First-principles data

When a Li atom occupying a Mg lattice site in BaMg$_{2}$Ge$_{2}$ (No. 139) (1 in every 10 substituted) is calculated with MS2 (remark: doubtful: it includes the strain energy of another functional's geometry), the ΔE$_{sub}$ is -0.06 eV.

When MnPd$_{4}$(1 1 0) surface (No. 87) (8.6 Å thick) is calculated with N12 (remark: not the ground state), the near-Fermi-level density of states (DOS, window half-width ≈ 0.2 eV) is 1.310 states/eV per atom, the spin polarization near E$_{F}$ is 15.16 % and the max. atomic spin moment m$_{s}$ is 3.888 μB.

When W substituting for Sc in Sc3RuGa3Ge2 (P31m) (1 in 9) is calculated with OFR2 (remark: doubtful: it includes the strain energy of another functional's geometry), the ΔE$_{sub}$ is 3.48 eV.

We ran HSE06+D3(BJ) on a free-standing 2D crystal of WMoS$_{3}$Se (No. 12) (1 monolayer) and found that its computed energy gap is 2.10 eV.

We ran HSE06+D3 on a sheet of In4Se3S (P2/m) (2 layers) and found that its average nearest-neighbor distance ⟨d$_{NN}$⟩ is 2.595 Å, its out-of-plane distance between the outermost atoms is 13.79 Å and its average interlayer distance d is 8.492 Å.

When Rh$_{2}$Sn (No. 62) is calculated with DFT (r2SCAN), the average volume per atom is 15.7 A^3/atom. Measurements on Rh2Sn (Pnma) find a volume of 15.94 Å³/atom (diffraction).

When a Bi atom occupying a Pb lattice site (site 3 of 4) in Pb$_{8}$S$_{6}$SeTe (No. 10) (1 in every 16 substituted) is calculated with DFT (r2SCAN), the ΔE$_{sub}$ is 1.29 eV.

When an As atom occupying a Ge lattice site (9-fold site) in Sc$_{3}$Pd$_{2}$Ge$_{4}$ (No. 12) (1 in every 12 substituted) is calculated with optB86b-vdW (remark: doubtful: it includes the strain energy of another functional's geometry), the ΔE$_{sub}$ is -0.24 eV.

When Co$_{2}$AlSi (No. 4) is calculated with hybrid DFT (HSE06), the computed energy gap is 0.00 eV.

We ran DFT (PBEsol) on InNiBi(1 1 0) surface (No. 216) (4.5 Å thick) and found that its γ$_{surf}$ is 0.69 J m-2.

We ran DFT (r2SCAN) on Ti$_{2}$Cr$_{2}$C$_{3}$(10-11) surface (No. 166) (10.1 Å thick) and found that its computed energy gap is 0.00 eV.

We ran DFT (r2SCAN) on Cu$_{5}$In(1 0 0) surface (No. 65) (5.7 Å thick) and found that its average nearest-neighbor distance ⟨d$_{NN}$⟩ is 2.513 Å, its extent of the slab's atomic coordinates along the surface normal is 4.310 Å and its minimum nearest-neighbour distance is 2.414 Å.

When ZrIrPdAl(1 1 0) surface (No. 216) (6.7 Å thick) is calculated with HLE17, the near-Fermi-level density of states (DOS, window half-width ≈ 0.2 eV) is 0.614 states/eV per atom.

When Ti substituting for Sc in ScBiSe3 (R3m) (25% Ti) is calculated with vdW-DF2, the total spin magnetic moment of the cell is 0.998 μB and the max. atomic spin moment m$_{s}$ is 0.763 μB.

We ran HSE03 on a 2D form of FeMoO4Cl (No. 129) (2 layers) (remark: not the ground state) and found that its net magnetization is 0.71 Bohr magnetons per atom.

When an Y atom occupying a Sc lattice site in Sc$_{2}$IrAl (No. 225) (1 in every 16 substituted) is calculated with DFT (PBEsol), the ΔE$_{sub}$ is 0.60 eV.